Computed values

* TaNb3N4 (P-6m2), +1.5% biaxial strain in the (0001) plane: SCAN (remark: doubtful) N(E) within ~0.2 eV of EF 0.074 states/eV per atom
* rhombohedral BiRuSc2O6 (R3, No. 146): LDA (VWN) N(E) within ~0.2 eV of EF 0.498 states/eV per atom, DOS spin polarization near EF -90.96 %, maximum local spin moment 0.666 μ_B
* tetragonal Pd2ThSi2 (I4/mmm, No. 139), +1.6% biaxial strain in the (001) plane: LAK N(E) within ~0.2 eV of EF 0.408 states/eV per atom
* tetragonal ZrNbSr2O6 (P4/mmm, No. 123), at 10 GPa: AM05 N(E) within ~0.2 eV of EF 0.193 states/eV per atom
* TaS2, sheet, +4% biaxial strain in its plane: PW91 N(E) within ~0.2 eV of EF 0.642 states/eV per atom
* CuPt-ordered In2AsSb: DFT (PBE) (remark: doubtful) N(E) within ~0.2 eV of EF 0.030 states/eV per atom
* hexagonal AlCuGd (P63mc, No. 186), on the lattice of GdCuSn: DFT (PBEsol) N(E) within ~0.2 eV of EF 0.975 states/eV per atom, DOS spin polarization near EF -2.12 %, maximum local spin moment 6.958 μ_B
* InSn (Cmme), -4.5% biaxial strain in the (100) plane: DFT (r2SCAN) (remark: doubtful: the k-mesh, or the interpolation on it, may be too coarse) N(E) within ~0.2 eV of EF 0.531 states/eV per atom, mean carrier speed at the Fermi energy 9.881 10⁵ m/s
* tetragonal Ag2BaAs2 (I4/mmm, No. 139), +4.5% uniaxial strain along [100], other dimensions held: DFT (PBEsol) N(E) within ~0.2 eV of EF 0.405 states/eV per atom, strain energy per atom 14.67 meV atom⁻¹, longitudinal stress in uniaxial tension (+) or compression (−) 4.518 GPa
* Mn2FeNi (P4/mmm), +0.5% biaxial strain in the (100) plane: DFT (PBEsol) (remark: doubtful) N(E) within ~0.2 eV of EF 1.385 states/eV per atom, mean carrier speed at the Fermi energy 2.628 10⁵ m/s, strain energy per atom 0.691 meV atom⁻¹, mean in-plane stress σ∥ (positive = tensile) 2.148 GPa
* monoclinic WTiGe2Si2 (C2, No. 5): RPBE N(E) within ~0.2 eV of EF 0.349 states/eV per atom
* rhombohedral Nb2Sc2CN3 (R-3m, No. 166), -2% biaxial strain in the (0001) plane: DFT (PBEsol) N(E) within ~0.2 eV of EF 0.352 states/eV per atom, strain energy per atom 14.79 meV atom⁻¹, mean in-plane stress σ∥ (positive = tensile) -10.48 GPa
* hexagonal PtNi (P-6m2, No. 187): DFT (PBE) N(E) within ~0.2 eV of EF 1.787 states/eV per atom, mean carrier speed at the Fermi energy 2.352 10⁵ m/s, DOS spin polarization near EF -75.71 %, maximum local spin moment 0.860 μ_B [lab value: Ni0.5Pt0.5 (alloy, Fm-3m): ordered moment 0.28 μB (for Ni, magnetic diffuse neutron scattering)]
* Nb2CS2, sheet, +2% uniaxial strain along a shortest lattice vector: DFT (PBE) N(E) within ~0.2 eV of EF 0.287 states/eV per atom
* fct PtCo, at 3 GPa: DFT (PBE) N(E) within ~0.2 eV of EF 1.054 states/eV per atom, mean carrier speed at the Fermi energy 3.985 10⁵ m/s, DOS spin polarization near EF -61.60 %, maximum local spin moment 1.830 μ_B [lab value: PtCo (P4/mmm): ordered moment 1.7 μB (for Co, on a powder)]
* Mo3Mn3Pt2 (P-6m2), +2.4% uniaxial strain along [1-100]: LAK N(E) within ~0.2 eV of EF 0.831 states/eV per atom
* trigonal Sn2CuCo (P-3m1, No. 164), -1.5% biaxial strain in the (11-20) plane: DFT (r2SCAN) N(E) within ~0.2 eV of EF 0.589 states/eV per atom, mean carrier speed at the Fermi energy 5.894 10⁵ m/s, strain energy per atom 4.116 meV atom⁻¹, mean in-plane stress σ∥ (positive = tensile) -2.462 GPa
* AuAgAl (R3m), on the lattice of AuAgIn: DFT (PBEsol) N(E) within ~0.2 eV of EF 0.315 states/eV per atom
* trigonal Ga4N3Sb (P3m1, No. 156): DFT (r2SCAN) N(E) within ~0.2 eV of EF 0.125 states/eV per atom
* Cd3BiAs (Cmme): DFT (LDA) N(E) within ~0.2 eV of EF 0.349 states/eV per atom
* TaAs (P-6m2), +3% biaxial strain in the (0001) plane: DFT (PBE) N(E) within ~0.2 eV of EF 0.176 states/eV per atom, mean carrier speed at the Fermi energy 3.649 10⁵ m/s, strain energy per atom 21.82 meV atom⁻¹, mean in-plane stress σ∥ (positive = tensile) 6.437 GPa
* Fe3CoPdNi (Cm), +2.4% uniaxial strain along [001], other dimensions held: DFT (PBEsol) N(E) within ~0.2 eV of EF 0.866 states/eV per atom, DOS spin polarization near EF -61.50 %, maximum local spin moment 2.724 μ_B, strain energy per atom 7.072 meV atom⁻¹, longitudinal stress in uniaxial tension (+) or compression (−) 7.566 GPa
* rhombohedral InCuAg2Au (R3m, No. 160): DFT (PBEsol) N(E) within ~0.2 eV of EF 0.291 states/eV per atom
* orthorhombic Ta2F (Fmmm, No. 69): DFT (PBE) N(E) within ~0.2 eV of EF 0.596 states/eV per atom, mean carrier speed at the Fermi energy 5.065 10⁵ m/s